Simulation summary

orthorhombic NdTeF (Cmme) / PBEsol+U / maximum site-projected spin moment 2.937 μ_B
tetragonal Li6S2Se (I4/mmm) / DFT-PBEsol (remark: without LO-TO splitting) / highest Γ-point phonon frequency 479 cm^-1
tetragonal SrTiPt (P4/nmm) / LAK / calculated E_gap 0.00 eV
tetragonal Ag2Cu2InSn (I4mm) / DFT (r2SCAN) (remark: without LO-TO splitting) / highest Γ-point phonon frequency 174 cm^-1
trigonal ordered PbGe0.5Sn0.5 (P3m1) / DFT-PBEsol / wavenumber of the lowest-lying optical phonon at the Brillouin zone centre (negative if imaginary) 17.93 cm^-1
orthorhombic Na2CaCl4 (Cmmm) / BEEF-vdW / conduction-band effective mass 0.44 m_e
tetragonal Ca2RhNiGe2 (P-4m2) / DFT-PBEsol / calculated E_gap 0.00 eV
ReO3-type tungstic oxide / DFT (r2SCAN) / length of lattice vector a 3.796 Å / ρ_calc 7.036 g/cm^3 / mean distance to the closest neighbouring atom 1.898 Å / mean interatomic distance between oxygen and its 2 nearest neighbouring atoms 1.898 Å [observed: a = 3.772 Å (powder); WO3 (monoclinic, P21/c): density = 7.2 g/cm³]
rhombohedral yttrium orthochromite (YCrO3) (R-3c) / DFT (r2SCAN) (remark: not the ground state) / net magnetization 0.60 Bohr magnetons per atom
Mo5Al (Cmmm) / DFT-PBEsol / electrical resistivity at 300 K 29.0 micro-ohm cm
orthorhombic KNa2CdH5 (Immm), in the unit cell of KNa2MgH5 / r2SCAN+D4 / calculated E_gap 1.41 eV
cubic Rb2NaZnF6 (Fm-3m), in the unit cell of K2NaZnF6 / DFT-PBEsol (remark: doubtful: the average over energy may be far from the value at the Fermi level itself, and can even change the other way) / average DOS within approximately ±0.2 eV of the Fermi level 0.838 states/eV per atom
rhombohedral LaLiO2 (R-3m) / PBEsol+D3(BJ) (remark: without LO-TO splitting) / highest Γ-point phonon frequency 826 cm^-1
hexagonal RbScTe2 (P6_3/mmc), (0001) biaxial strain, ε = +0.8% / PET-OMAD-S (machine-learned potential) / strain energy per atom 0.751 meV per atom / mean biaxial stress (tension positive) 0.454 GPa
orthorhombic RbKAuAs (Ama2), external pressure of 1.5 GPa / DD-RSH-CAM / calculated minimum direct band gap 2.060 eV
tetragonal TiRh2Ga (P4/mmm) / SOGGA / calculated E_gap 0.00 eV
tetragonal cadmium(II) sulfide (CdS) (P4_2/mnm) / PBEsol+D3 / calculated E_gap 1.25 eV [observed: CdS (P63mc): band gap = 2.42 eV]
W8Al3B (P422) / DFT (r2SCAN) / length of lattice vector a 5.964 Å / c-axis length 4.892 Å / ρ_calc 14.91 g/cm^3 / mean distance to the closest neighbouring atom 2.457 Å
orthorhombic ordered Zr0.5Ti0.5TaMo3 (Amm2), (001) biaxial strain, ε = -1% / hybrid DFT (HSE06) / calculated E_gap 0.00 eV
tetragonal MgNiO2 (I4_1/amd) / PBEsol+DMFT (remark: not the ground state) / maximum long-time d-shell magnetic moment in the paramagnetic phase 1.883 μ_B / largest instantaneous d-shell moment m_inst 1.912 μ_B
rhombohedral ordered In0.4Sc0.4Al0.2N (R3m) / optB86b-vdW / calculated minimum direct band gap 1.546 eV
tetragonal YScZn2 (P4/mmm) / DFT-PBEsol / wavenumber of the lowest-lying optical phonon at the Brillouin zone centre (negative if imaginary) 117.5 cm^-1 / phonon-limited basal-plane resistivity at 300 K 44.51 micro-ohm cm / c-axis electron-phonon resistivity at 300 K 80.27 micro-ohm cm / dimensionless electron–phonon coupling λ_el-ph 0.420 / electron mean free path at 300 K 2.769 nm
ScIn5N6 (P-4m2) / r2SCAN50 / calculated E_gap 3.58 eV
tetragonal La3Au (P4/mmm) / DFT (LDA) / average DOS within approximately ±0.2 eV of the Fermi level 1.507 states/eV per atom / ⟨v_F⟩ 2.891 10⁵ m/s
monoclinic CsGaTe2 (C2) / DFT-PBEsol / heat of formation -0.67 eV per atom
Ti2Rh2SbAs (P-4m2) / LDA (VWN) / harmonic mean of the directional hole effective masses 0.634 m_e
tetragonal Sr2NbSnO6 (I4/m) / DFT (r2SCAN) / V/N 13.6 A^3/atom
ScGaAl2N4 (P2/m) / DFT-PBEsol / conduction-band effective mass 0.30 m_e
Mo (Im-3m), +1.5% uniaxial strain along [001] / hybrid DFT (HSE06) / average DOS within approximately ±0.2 eV of the Fermi level 0.446 states/eV per atom / ⟨v_F⟩ 9.568 10⁵ m/s
tetragonal trisodium vanadate (Na3VO4) (I-42m) / DFT (r2SCAN) (remark: without LO-TO splitting) / highest Γ-point phonon frequency 837 cm^-1
monoclinic Sr5MgO6 (C2/m) / MACE-MPA-0 (machine-learned potential) / bulk modulus K 86 GPa
tetragonal CdSiN2 (I-42d), (001) biaxial strain, ε = +1.2% / PET-MAD-S 1.6+D3(BJ) (machine-learned potential) / strain energy per atom 2.391 meV per atom / mean biaxial stress (tension positive) 2.664 GPa